Calculated properties

LDA run on Ca4MgS5 in Immm finished: formation enthalpy = -2.18 eV/atom
r2SCANh run on NaSrAlH6 in F-43m, cubic, +4.5% shear strain between [001] and [110] finished: computed energy gap = 3.80 eV
r2SCAN+D3(BJ) run on ordered InSe0.75S0.25 in R3m, rhombohedral, -1% uniaxial strain along [11-20] (remark: without LO-TO splitting) finished: highest optical phonon frequency at Γ = 270 cm^-1
r2SCAN+rVV10 run on TiRu in Pnma, orthorhombic finished: cell volume per atom = 14.7 Å³/atom [measured: TiRu (Pm-3m): volume 14.42 Å³/atom (diffraction)]